DFT results

When L10 MnPd (space group No. 123) is calculated with r2SCAN, the atomic volume is 14.7 Å³ per atom. Experimentally, it has a volume of 14.84 Å³/atom (diffraction). We ran PBE+U on tetragonal manganese(II) oxide (space group No. 136) and found that its atomic volume is 14.6 Å³ per atom. Experiment gives MnO (Fm-3m) a volume of 10.99 Å³/atom (diffraction). When rhombohedral Fe3CrO6 (space group No. 155) is calculated with r²SCAN+U, the atomic volume is 10.1 Å³ per atom. When rhombohedral FeCrO3 (space group No. 155) is calculated with r²SCAN+U, the atomic volume is 9.9 Å³ per atom. When hexagonal Mn2BiP (space group No. 194) is calculated with r2SCAN, the atomic volume is 19.2 Å³ per atom. When tetragonal Ba3Fe2O5Br2 (space group No. 139) is calculated with r2SCAN, the atomic volume is 18.6 Å³ per atom. When Ba3Fe2O5Br2 (I213) is measured, the volume is 20.86 Å³/atom (diffraction).